Computed values

When Bi2Pt2LaBa [#164] is calculated with HSE06, the density of states N(E) averaged over approximately EF ± 0.2 eV is 0.282 states/eV per atom.
When orthorhombic CuGeO3 is calculated with rVV10 (remark: not the ground state; without LO-TO splitting), the maximum zone-center phonon frequency (no LO-TO splitting) is 783 cm^-1. When it is measured, the highest zone-centre phonon is 890.9 cm⁻¹ (orthorhombic, non-dimerized, single crystal, inelastic neutron scattering).
We ran TASK on TiHf2S4Se2 [#156] and found that its reciprocal of the direction-averaged inverse hole effective mass is 0.249 mₑ.
We ran TM on InBSb2 [#115] (ε_[001] = -1.6%, uniaxial) and found that its volume per atom is 25.0 Å³ per atom.
When Sr3Ba3O2Se4 [#5] is calculated with r2SCAN, the conduction-band effective mass is 0.60 mₑ.
We ran PBEsol on AuRhNb6 [#200] and found that its VRH Poisson's ratio is 0.318, its longitudinal wave speed cL in a polycrystal is 5.582 km/s, its transverse sound velocity vt of the polycrystalline aggregate is 2.882 km/s and its Debye temperature ΘD from the average sound velocity is 373.8 K.
We ran HISS on NiCo4Sc5 [#123] (ε_[100] = +0.8%, uniaxial) and found that its calculated energy band gap is 0.00 eV.
When SnHfO4 [#15] is calculated with SOGGA, the one-third of the trace of the high-frequency dielectric tensor is 4.940 and the directionally averaged long-wavelength refractive index is 2.223.